DFT results

crystal & symmetry & method & result & experimental value \\
\hline
HfO2: monoclinic HfO2 with 1 N, 1 Si and 1 H added, and 1 O removed, in charge state +2, structure dbcb93 & - & PBEsol & ΔE vs. initial structure -1.32 eV & - \\
NaCa4HO4 & I4/m, #87 & r2SCAN+rVV10 & ρ 3.00 g/cm3; cohesive energy of the solid 5.00 eV per atom & - \\
r-BN & R3m & r2SCAN+D4 & magnetic moment 0.00 μ_B/atom & - \\
Tl displaced from its lattice site in GaAs at +1.5% strain & - & PBEsol with the dimer method & energy barrier to the displaced atom's return 0.105 eV & - \\
LuFe2SiC & Cmcm & r²SCAN & ρ 8.35 g/cm3; signed distance to the hull of all other phases (positive above) -28 meV/atom; cohesive energy of the solid 5.64 eV per atom; DOS at the Fermi level 0.33 per eV per atom & - \\
Si: the Si(001) surface with 2 Ge and 3 H added, structure 4d82d3 & - & r²SCAN & ΔE vs. initial structure -0.77 eV & - \\
Ni6Si2B & P-62m, #189 & r²SCAN & formation energy from the elements -0.47 eV per atom & - \\
BaLa2CdO5 & I4/mcm, #140 & r²SCAN & magnetic moment 0.00 μ_B/atom & - \\
Be3ZnPo2Te2 & Pm & r2SCAN+rVV10 & ρ 6.35 g/cm3; signed distance to the hull of all other phases (positive above) 26 meV/atom; cohesive energy of the solid 3.21 eV per atom & - \\
NaGaCl2 & Cmcm, #63 & r2SCAN+rVV10 & magnetic moment 0.00 μ_B/atom & - \\
orthorhombic GeS & Pnma & HSE06+D3 & computed minimum direct band gap 1.77 eV; ρ 4.10 g/cm3; signed distance to the hull of all other phases (positive above) -15 meV/atom & smallest direct gap 1.7 eV (single crystal, 20 K, photoreflectance), density 4.2 g/cm³ (orthorhombic, B16 type) \\
SiMe(NMe2)3, 350 °C & - & PBE-D3 & energy of the transition state on the oxide 0.34 eV; ΔE_rxn on oxide -0.74 eV; log10 of the fractional coverage of the slower surface -5.90 & - \\
Ti2NbMo2Cu3 & P4/mmm, #123 & r²SCAN & mean atomic volume 14.6 A^3/atom & - \\
gadolinium oxide bromide & P-6m2, #187 & r²SCAN & maximum local moment m_max 6.82 Bohr magnetons; saturation magnetisation μ_0M_s 0.00 T; energy of the lowest non-ferromagnetic order relative to the ferromagnetic state -1 meV per magnetic atom & - \\
TlBi2CuS4 & Cm & r²SCAN & mean atomic volume 25.2 A^3/atom & - \\
(101) CsNiAs surface & Pnma, #62 & r²SCAN & work function 1.76 eV & - \\